With AM05, we obtain for BiTeF in P63mc (-2% biaxial strain in the (0001) plane) (remark: without LO-TO splitting) a highest optical phonon frequency at Γ of 223 cm^-1.

Calculations on cubic ordered GaSb0.75P0.25 in P-43m (-4.5% uniaxial deformation along [111], cell otherwise fixed) with PBEsol (remark: without LO-TO splitting) yield a highest optical phonon frequency at Γ of 340 cm^-1.

With r2SCAN, we obtain for orthorhombic Ir2RhAl3 in Cmmm (biaxial ε∥ = +1%, (001) plane) (remark: without LO-TO splitting) a highest optical phonon frequency at Γ of 359 cm^-1.

With HSE06, we obtain for rhombohedral Sr2CuZn in R3m (remark: without LO-TO splitting) a highest optical phonon frequency at Γ of 156 cm^-1.

Calculations on rhombohedral Li3NbSe3Te in R3m with PBEsol (remark: without LO-TO splitting) yield a highest optical phonon frequency at Γ of 406 cm^-1.

With r2SCAN, we obtain for rhombohedral Ba3Sc4O9 in R-3 (biaxial ε∥ = +1.5%, (11-20) plane) (remark: without LO-TO splitting) a highest optical phonon frequency at Γ of 703 cm^-1.

In the lab, NiS (R3m) shows a highest zone-centre phonon of 370 cm⁻¹ (Raman). Calculations on NiS in F-43m with PBEsol (remark: without LO-TO splitting) yield a highest optical phonon frequency at Γ of 358 cm^-1.

Calculations on cubic ScAgZnAl in F-43m with PBEsol (remark: without LO-TO splitting) yield a highest optical phonon frequency at Γ of 241 cm^-1.

Calculations on orthorhombic Mn3Mo in Immm with SevenNet-0 (machine-learned potential) (remark: doubtful: it relaxed to a cell whose proportions differ from the given one's by over 8%; without LO-TO splitting) yield a highest optical phonon frequency at Γ of 265 cm^-1.

Calculations on orthorhombic In3AlAs2Sb2 in Cmm2 (ε_[010] = +0.5%, uniaxial) with r2SCAN (remark: without LO-TO splitting) yield a highest optical phonon frequency at Γ of 308 cm^-1.

With PET-OMAD-S (machine-learned potential), we obtain for orthorhombic Mo2Ru2CoIrSi6 in Fmm2 ([010]–[001] shear strain: +2.4%) (remark: without LO-TO splitting) a highest optical phonon frequency at Γ of 379 cm^-1.

Calculations on rhombohedral CdMn2SnO6 in R3 (constrained to the ZnMn2SnO6 lattice) with r2SCAN (remark: without LO-TO splitting) yield a highest optical phonon frequency at Γ of 639 cm^-1.

Calculations on K2PbZrTe4 in P2/m with PBEsol (remark: without LO-TO splitting) yield a highest optical phonon frequency at Γ of 165 cm^-1.

Calculations on orthorhombic NiCu2Sn in Amm2 with PET-OMat-S (machine-learned potential) (remark: without LO-TO splitting) yield a highest optical phonon frequency at Γ of 230 cm^-1.

Calculations on tetragonal LaTiCu2Ga in I-4m2 with PBEsol (remark: without LO-TO splitting) yield a highest optical phonon frequency at Γ of 224 cm^-1.

Calculations on trigonal Al3PAs2 in P3m1 with r2SCAN (remark: without LO-TO splitting) yield a highest optical phonon frequency at Γ of 435 cm^-1.

Calculations on orthorhombic RbKScF5 in Pmmm with PET-MAD-S 1.6 (machine-learned potential) (remark: without LO-TO splitting) yield a highest optical phonon frequency at Γ of 537 cm^-1.

Calculations on Pb2SnSTe2 in P3m1 (+0.8% biaxial strain in the (0001) plane) with r2SCAN (remark: without LO-TO splitting) yield a highest optical phonon frequency at Γ of 176 cm^-1.

Calculations on trigonal SrRh2As2 in P3221 (constrained to the SrRh2P2 lattice) with PET-MAD-S 1.6 (machine-learned potential) (remark: without LO-TO splitting) yield a highest optical phonon frequency at Γ of 386 cm^-1.

With PBEsol, we obtain for tetragonal Mo8Al3B in P422 (remark: without LO-TO splitting) a highest optical phonon frequency at Γ of 554 cm^-1.

With SOGGA11, we obtain for monoclinic Ag2Sb in C2/c (remark: without LO-TO splitting) a highest optical phonon frequency at Γ of 120 cm^-1.

With r2SCAN, we obtain for trigonal TiWVC3 in P3m1 (biaxial ε∥ = -0.5%, (10-10) plane) (remark: without LO-TO splitting) a highest optical phonon frequency at Γ of 690 cm^-1.

With r2SCAN, we obtain for tetragonal Mg2KGaS4 in I-42m (remark: without LO-TO splitting) a highest optical phonon frequency at Γ of 360 cm^-1.

With PBEsol, we obtain for rhombohedral ordered Mg0.5Cd0.5O in R3m (under an applied pressure of 8 GPa) (remark: without LO-TO splitting) a highest optical phonon frequency at Γ of 619 cm^-1.

With r2SCAN, we obtain for InGa2AlAs4 in I-4 (remark: without LO-TO splitting) a highest optical phonon frequency at Γ of 345 cm^-1.

Calculations on tetragonal K2MgCdBi2 in P-4m2 with r2SCAN (remark: without LO-TO splitting) yield a highest optical phonon frequency at Γ of 223 cm^-1.

With r2SCAN, we obtain for monoclinic RbCsAg3AuAs2 in Cm (remark: without LO-TO splitting) a highest optical phonon frequency at Γ of 290 cm^-1.

Calculations on GdTeSe2O in P4/nmm with SevenNet-l3i5 (machine-learned potential) (remark: without LO-TO splitting) yield a highest optical phonon frequency at Γ of 432 cm^-1.

Calculations on MoSi2-type Au2Al in I4/mmm (+0.8% uniaxial strain along [110]) with r2SCAN (remark: without LO-TO splitting) yield a highest optical phonon frequency at Γ of 197 cm^-1.

Calculations on trigonal Sn2TiTe6 in P-3m1 with r2SCAN+D3(BJ) (remark: without LO-TO splitting) yield a highest optical phonon frequency at Γ of 233 cm^-1.

Calculations on tetragonal V2NiSi2 in P4/mbm with PBEsol (remark: without LO-TO splitting) yield a highest optical phonon frequency at Γ of 535 cm^-1.

With r2SCAN, we obtain for ScCoSi in P4/nmm (on the lattice of LuCoSi) (remark: without LO-TO splitting) a highest optical phonon frequency at Γ of 361 cm^-1.